Calculated properties

Crystal	Space group	Case	Functional	Remark	Result	lab value
Ag	Fm-3m	-	PET-OMat-S (machine-learned potential)	-	volume 18 Å³ per atom	volume 17.06 Å³/atom (diffraction)
wurtzite ZnO	P63mc	(10-10) surface, 5.7 Å film	PBE+D3	-	ionization potential 5.9 eV	ionisation energy 8 eV ((10-10) face)
Hf2Ta2NbC5	Cm	-	WC	-	density of states within about 0.4 eV of the Fermi level 0.276 states/eV per atom	-
RuCoCu2	P3m1	(11-20) surface, film thickness 7.7 Å	DFT (PBEsol)	-	surface energy 2.5 J/m²	-
ScInAl2O6	R3	tungsten substitutional on scandium, substitution level 1/4	vdW-DF-C09	-	calculated widest gap near the Fermi level 3.123 eV; calculated gap between filled and empty levels 0.000 eV	-
SnGeSeTe	Pmc21	atomically thin sheet, 2L	rev-vdW-DF2	doubtful	cleavage energy 0.5 J/m²	-
tetragonal zirconium trialuminide	-	neutral aluminum vacancy defect (site 3 of 3), in the aluminum-rich limit, using a cell of 40 atoms	r2SCAN meta-GGA	-	defect formation energy 1.9 eV	-
hafnium zirconate	P21/m	(010) surface, film thickness 3.6 Å	DFT (PBE)	-	calculated band gap 3.6 eV	-
Nb2W3Mo2	R3m	neutral tungsten vacancy defect (next to 4 Mo, 4 Nb and 6 W), 28 atoms per supercell	DFT (PBEsol)	-	mean outward shift of the defect site's first shell of neighbours -0.023 Å; largest shift of a host atom 0.092 Å	-
cuprite dicopper oxide	-	hydrogen substitutional on oxygen, substitution level 1/8	DFT (PBE)	-	lattice constant a 4.247 Å; mean distance from the doped site to its 4 nearest neighbours 1.636 Å; change in volume per atom -3.556 %	-
CuBi	P63/mmc	(11-20) surface, film thickness 8.7 Å	DFT (PBE)	-	density of states within about 0.2 eV of the Fermi level 0.344 states/eV per atom	-
In5P2As3	Cm	-	DFT (PBE)	-	lattice constant a 7.467 Å; lattice constant b 4.311 Å; lattice constant c 17.78 Å	-